Calculations on TaFe4Pd (F-43m) with PBEsol (remark: without LO-TO splitting) yield a highest Γ-point phonon frequency of 375 cm^-1.

With PET-OMat-S (machine-learned potential), we obtain for HgZn3SeS3 (Pmm2) an incompressibility of 60 GPa.

Calculations on Ti2Sn3S10 (P-3m1) (lattice parameters set to Hf2Sn3S10 values) with r2SCAN+D3(BJ) yield a calculated smallest direct gap of 0.811 eV.

With r2SCAN+rVV10, we obtain for MgZr3N (Pmmm) (-1.2% uniaxial strain along [100]) a DOS within ~0.2 eV of EF of 0.530 states/eV per atom.

With M06-2X, we obtain for wurtzite zinc sulfide (P63mc) a calculated band gap of 6.14 eV. Experimentally, ZnS (P63mc) has a band gap of 3.91 eV (2H, 2 K, gap at Gamma).

With SCAN, we obtain for Ba4N2BrI (R-3m) a calculated band gap of 1.31 eV.

Calculations on C15 NbCr2 (biaxially strained by +0.5% in the (001) plane) with HISS (remark: without LO-TO splitting) yield a highest Γ-point phonon frequency of 423 cm^-1.

With PBEsol, we obtain for zinc-blende CdTe (F-43m) (-2% biaxial strain in the (110) plane) an average volume per atom of 33.5 Å³/atom. In experiments on unstrained CdTe (F-43m), the volume is 34.01 Å³/atom (diffraction).

Calculations on AgCuFe2O4 (P-6m2) with PET-OMat-S (machine-learned potential) yield an incompressibility of 132 GPa.

Calculations on PbSbO2I (Cmcm) with vdW-DF3-opt1 yield an average volume per atom of 21.5 Å³/atom.

With PBEsol, we obtain for BaAlGaSiSe6 (P1) a formation enthalpy of -0.95 eV atom⁻¹.

With r2SCAN, we obtain for Ga5N2As2Sb (R3m) (biaxially strained by +2% in the (0001) plane) an average volume per atom of 19.6 Å³/atom.

With r2SCAN+D3(BJ), we obtain for RbNa2SbO4 (I-42m) (+1% biaxial strain in the (001) plane) a static εr of 6.2.

With r2SCAN, we obtain for MgCdZn4Se4STe (P1) a calculated band gap of 2.00 eV.

With HSE06, we obtain for CaCo2Si2 (I4/mmm) (remark: without LO-TO splitting) a highest Γ-point phonon frequency of 408 cm^-1.

With LDA, we obtain for B4PBiSb2 (R3m) (remark: without LO-TO splitting) a highest Γ-point phonon frequency of 750 cm^-1.